Calculated properties

formula, symmetry, method, remark, result, experiment
β-Sr2VO4, -, HSE06 hybrid DFT, -, calculated direct band gap 2.73 eV, "Sr2VO4 (I4/mmm): band gap = 0.2 eV (film, optical conductivity)"
Cs3AuSe2, R-3c, HSE06 hybrid DFT, -, calculated direct band gap 2.86 eV; calculated band gap including spin-orbit coupling 2.73 eV; calculated direct band gap with SOC 2.73 eV, -
K3TbDy2O6, C2/m, r2SCAN meta-GGA, 4f levels left out, calculated direct band gap 4.59 eV, -
Gd2V2O7, Fd-3m, HSE06 hybrid DFT, -, calculated direct band gap 2.18 eV, -